Computed values

Task: estimate the DFT-HSE06 result for a neutral Te-on-Zn antisite defect (next to 4 S) in Cd₃Zn₂S₄Te (Imm2) (periodic cell with 30 atoms).
Answer: computed widest DOS gap near the Fermi level EF 1.539 eV and computed electronic gap between occupied and empty levels 1.539 eV

Task: estimate the MGGAC result for Mg₂SeTe (R3m).
Answer: computed widest DOS gap near the Fermi level EF 3.249 eV and computed electronic gap between occupied and empty levels 3.249 eV

Q: What does DFT (LDA) give for RaSr₂S₃ (P-3m1)?
A: The computed widest DOS gap near the Fermi level EF is 2.008 eV and the computed electronic gap between occupied and empty levels is 2.008 eV.

Task: estimate the HSE12s result for substitutional Br on the I site (next to 2 Mg and 1 Sr) in a sheet of SrMg₂I₆ (1 out of 18).
Answer: computed widest DOS gap near the Fermi level EF 4.574 eV and computed electronic gap between occupied and empty levels 4.574 eV

Task: estimate the r2SCAN+rVV10 result for Ta₃TeI₇ (P6₃mc).
Answer: computed widest DOS gap near the Fermi level EF 0.709 eV and computed electronic gap between occupied and empty levels 0.709 eV

Task: estimate the DFT-HSE06 result for a neutral vacant N site (site 3 of 8) in GaAl₄B₃N₈ (Cm) (periodic cell with 32 atoms).
Answer: computed widest DOS gap near the Fermi level EF 2.559 eV, computed electronic gap between occupied and empty levels 1.262 eV, cell spin magnetic moment 1 μB and maximum spin magnetic moment on a single atom 0.054 μB

Task: estimate the DFT-HSE06 result for substitutional Cl on the Te site (3-fold site) in SnSb₂Te₄ (R-3m) (1 out of 16).
Answer: computed widest DOS gap near the Fermi level EF 0.530 eV and computed electronic gap between occupied and empty levels 0.000 eV

In experiments on BaSF (C2/m), the band gap is 2.7 eV (optical reflectance).
Task: estimate the DD-RSH-CAM result for BaSF (C2/m).
Answer: computed widest DOS gap near the Fermi level EF 4.914 eV and computed electronic gap between occupied and empty levels 4.914 eV

Task: estimate the DD-r2SCANH result for a neutral O interstitial in MgSc2GeO6 (R3) (40-atom cell).
Answer: computed widest DOS gap near the Fermi level EF 7.277 eV and computed electronic gap between occupied and empty levels 7.277 eV

Q: What does DFT-PBEsol give for substitutional Sb on the Nb site in Li₂NbO₃ (C2/m) (1 out of 6)?
A: The computed widest DOS gap near the Fermi level EF is 1.781 eV and the computed electronic gap between occupied and empty levels is 0.578 eV.

Task: estimate the HISS result for Cu2CdSnSTe3 (Cm) (remark: doubtful).
Answer: computed widest DOS gap near the Fermi level EF 1.195 eV

Task: estimate the B3PW91 result for a neutral Ga-on-In antisite defect in Sc₂InGa₂N₅ (R-3m) (periodic cell with 40 atoms).
Answer: computed widest DOS gap near the Fermi level EF 2.434 eV and computed electronic gap between occupied and empty levels 2.434 eV

Task: estimate the DD-RSH-CAM result for a neutral Sn-on-Se antisite defect (site 5 of 5) in Zr₂Sn₂S₃Se₅ (P3m1) (periodic cell with 36 atoms) (remark: doubtful: the moment doesn't fit the electron count, so bands are partly filled on this k-mesh).
Answer: computed widest DOS gap near the Fermi level EF 0.331 eV, computed electronic gap between occupied and empty levels 0.000 eV, cell spin magnetic moment 2.5 μB and maximum spin magnetic moment on a single atom 0.554 μB

Task: estimate the TM result for Ti3Ni4As4 (I-42m).
Answer: computed widest DOS gap near the Fermi level EF 0.801 eV and computed electronic gap between occupied and empty levels 0.801 eV

Measurements on undoped Sr2SnO4 (Cmce) find an optical gap of 4.6 eV (roughly, at an unstated temperature, by optical absorption).
Q: What does TPSSh give for substitutional Ru on the Sn site in Sr₂SnO₄ (P4₂/ncm) (1 out of 4) (remark: doubtful)?
A: The computed widest DOS gap near the Fermi level EF is 1.250 eV.

Q: What does WC give for a neutral H interstitial in LiBaInCl6 (P312) (27-atom cell)?
A: The computed widest DOS gap near the Fermi level EF is 2.487 eV and the computed electronic gap between occupied and empty levels is 0.288 eV.

In experiments on undoped SiO2 (phase not stated), the band gap is 9.0 eV (300 K).
Q: What does DFT-HSE06 give for substitutional Br on the O site (site 1 of 3) in SiO₂ (C2/c) (Br doping level: 8.33%)?
A: The computed widest DOS gap near the Fermi level EF is 2.820 eV, the computed electronic gap between occupied and empty levels is 2.423 eV, the cell spin magnetic moment is 1 μB and the maximum spin magnetic moment on a single atom is 0.142 μB.

Task: estimate the DFT-HSE06 result for a neutral Sr vacancy in SrZnOTe (P63mc) (32-atom cell) (remark: doubtful: the k-mesh, or the interpolation on it, may be too coarse).
Answer: computed widest DOS gap near the Fermi level EF 2.798 eV, cell spin magnetic moment 0.000 μB and maximum spin magnetic moment on a single atom 0.000 μB

In the lab, SbAsS3 (amorphous) shows an optical gap of 1.87 eV (film, 298 K, indirect allowed Tauc fit, after 532 nm laser illumination, optical transmission).
Task: estimate the r2SCAN+D3(BJ) result for substitutional Bi on the Sb site in SbAsS₃ (Pnma) (1 out of 8) (remark: doubtful: the cells may differ in a second way, such as a distortion that only some of them made, so their differences needn't come from the stated change).
Answer: computed widest DOS gap near the Fermi level EF 1.484 eV and computed electronic gap between occupied and empty levels 1.484 eV

Q: What does B3LYP give for substitutional Cl on the O site in GdVO₄ (I4₁/amd) (1 out of 24) (remark: doubtful)?
A: The computed widest DOS gap near the Fermi level EF is 2.797 eV.

Q: What does DFT-HSE06 give for a neutral vacant Y site in K₂YSbTe₄ (P2/m) (periodic cell with 32 atoms)?
A: The computed widest DOS gap near the Fermi level EF is 1.361 eV, the computed electronic gap between occupied and empty levels is 0.000 eV and the maximum spin magnetic moment on a single atom is 0.200 μB.

Task: estimate the DFT (LDA) result for stannite-type Cu₂CdGeTe₄.
Answer: computed widest DOS gap near the Fermi level EF 0.364 eV and computed electronic gap between occupied and empty levels 0.000 eV

Q: What does DFT-PBEsol give for substitutional Ga on the Zn site in ZnAlPS (R3m) (1 out of 16)?
A: The computed widest DOS gap near the Fermi level EF is 1.746 eV and the computed electronic gap between occupied and empty levels is 0.000 eV.

In the lab, undoped AgInTe2 (chalcopyrite, I-42d) shows a band gap of 0.96 eV.
Task: estimate the DFT-HSE06 result for substitutional Au on the In site in chalcopyrite AgInTe₂ (1 out of 8).
Answer: computed widest DOS gap near the Fermi level EF 0.712 eV and computed electronic gap between occupied and empty levels 0.000 eV